First-principles data

CsKLi₁₂S₇ in P6̄; r²SCAN; mass density: 2.23 g/cm³; decomposition energy (negative if stable): 44 meV atom⁻¹; cohesion energy: 3.40 eV/atom
Li₃CaCu₂ in P6/mmm; PBEsol; magnetic moment per atom: 0.00 μB per atom
LiBF₄ (lithium fluoroborate) in Cmcm; r²SCAN; volume: 10.0 A^3/atom [experiment: LiBF4 (P3121): volume = 12.67 Å³/atom (200 K, diffraction)]
CaAs₂O₆ in P3̄1m; HSE06; computed energy gap: 5.71 eV
cubic perovskite potassium niobium oxide; r²SCAN; electron DOS mass: 1.98 m₀; electron effective mass in the lightest direction: 0.46 m₀; largest principal value of the conduction-band effective mass tensor: 0.46 m₀; energy separation to the next conduction band at the CBM: 0.00 eV; m*_DOS,h: 7.58 m₀; effective hole mass m_h* along the direction of smallest mass: 1.98 m₀
ordered Mg₀.₇₅Zn₀.₂₅O in I4/mmm; an optimally tuned hybrid with spin-orbit coupling; computed energy gap: 5.76 eV
Mg₃Al₂O₆ in C2/m; HSE06; magnetic moment per atom: 0.00 μB per atom
Ra₃SrBi₂ in Immm; linear response in PBEsol; electron-phonon mass enhancement parameter λ: 0.49